compound & space group & system & lab value & method & result \\
\hline
K$_2$Na$_4$BaSr$_2$O$_6$ & P$\bar{3}$m1 & - & - & r²SCAN+rVV10 & V/N 17.0 Å³ per atom \\
(0001)-oriented Hf$_4$AsTe$_7$ surface & P3m1 & - & - & DFT (r2SCAN) & surface energy σ 0.06 J/m^2 \\
CaMoO$_3$ & Pnma & - & - & r²SCAN+U & largest local moment 1.02 Bohr magnetons; magnetic polarization J 0.00 T; E(lowest non-FM order) − E(FM) -62 meV per magnetic atom \\
ZnBeS$_2$ & Pmc2$_1$ & - & - & r²SCAN+rVV10 & net spin moment 0.00 μB per atom \\
HfAuAl & F$\bar{4}$3m & - & - & hybrid DFT (HSE06) & calculated minimum vertical gap between the valence and conduction bands 1.13 eV; calculated fundamental gap including spin–orbit effects 0.87 eV \\
α-Sn & Fd-3m & - & volume = 34.19 Å³/atom (diffraction) & r²SCAN+rVV10 & V/N 34.8 Å³ per atom \\
Ni(NO3)2 & R-3 & (10-11) surface & - & r²SCAN+U+rVV10 & surface energy σ 0.12 J/m^2 \\
SiNF & P$\bar{3}$m1 & - & - & a fit to the RPA's screening (on r²SCAN's bands) & screening wavenumber 1.39 Å⁻¹ \\
La$_{32}$RuTe$_{23}$ & I$\bar{4}$ & - & - & r²SCAN+rVV10 & modulus of rigidity (G) 31 GPa; Young's modulus E 79 GPa \\
YSn$_4$ & I4/m & - & - & DFT (r2SCAN) & net spin moment 0.00 μB per atom \\
LaTi$_3$NbN$_5$ & Cmc2$_1$ & - & - & DFT (r2SCAN) & bulk elastic modulus 189 GPa \\
Al2Si2O7 & P-1 & F on O's site & - & r²SCAN, against HSE06's band edges & donor level below the CBM 1.61 eV; acceptor ionization energy 5.41 eV; depth of the deepest fluorine defect level 1.61 eV \\
BaLaAu$_3$ & Cmcm & - & - & DFT (r2SCAN) & modulus of rigidity (G) 20 GPa; Young's modulus E 53 GPa \\
Ca$_3$Y$_4$S$_8$ & C2/m & neutral sulfur monovacancy (V$_{\mathrm{S}}$) & - & DFT (r2SCAN) & vacancy-induced change in total magnetic moment 0.00 Bohr magnetons \\
Mg5Hf3N2 & P-3m1 & - & - & DFT (r2SCAN) & D$_{calc}$ 6.29 g/cm^3; cohesive energy of the solid 4.47 eV atom⁻¹; N(E$_F$) 0.436 per eV per atom \\
Ru$_5$Al$_3$ & Im$\bar{3}$m & - & - & DFT (r2SCAN) & D$_{calc}$ 8.98 g/cm^3; E$_{hull}$ (compound itself excluded from the hull) 77 meV per atom; cohesive energy of the solid 5.74 eV atom⁻¹; N(E$_F$) 0.67 per eV per atom \\
K$_2$VSbSe$_2$S$_3$ & P2$_1$/m & - & - & r²SCAN+rVV10 & E$_f$ -0.98 eV atom⁻¹ \\
Pt$_2$GaO$_6$ & P4$_2$/mnm & - & - & DFT (r2SCAN) & bulk elastic modulus 246 GPa \\
ordered MgTe$_{0.5}$S$_{0.5}$ & P$\bar{4}$m2 & - & - & hybrid DFT (HSE06) & V/N 27.8 Å³ per atom \\
NaLiBi$_2$Se$_4$ & P2/m & - & - & r²SCAN+rVV10 & net spin moment 0.00 μB per atom \\
LiY$_2$Rh$_2$ & P4/mbm & - & - & DFT (PBEsol) & E$_f$ -0.54 eV atom⁻¹ \\
Pd$_6$CuTe & C2/m & - & - & DFT (r2SCAN) & E$_f$ -0.16 eV atom⁻¹ \\
Zr$_{15}$GeO$_{32}$ & P1 & neutral oxygen monovacancy (V$_{\mathrm{O}}$) & - & DFT (r2SCAN) & vacancy-induced change in total magnetic moment 0.00 Bohr magnetons \\
KSr$_2$Cr$_4$P$_4$ & I4mm & - & - & hybrid DFT (HSE06) & calculated band gap E$_g$ 0.00 eV \\